MACE-MPA-0 (machine-learned potential) run on 10H-ZnS (space group P63mc), -1.6% biaxial strain in the (0001) plane finished: cell volume per atom = 19.8 A^3/atom; vs lab value: unstrained ZnS (10-layer polytype, P63mc): volume 19.76 Å³/atom (diffraction)
vdW-DF2 run on Ag2PdGe (space group P3m1), under an applied pressure of 5 GPa finished: cell volume per atom = 18.3 A^3/atom
LDA run on In3Ga2P2As3 (space group R3m) finished: cell volume per atom = 24.6 A^3/atom
PBE+U run on K2LiCr3F12 (space group R-3m) finished: cell volume per atom = 15.4 A^3/atom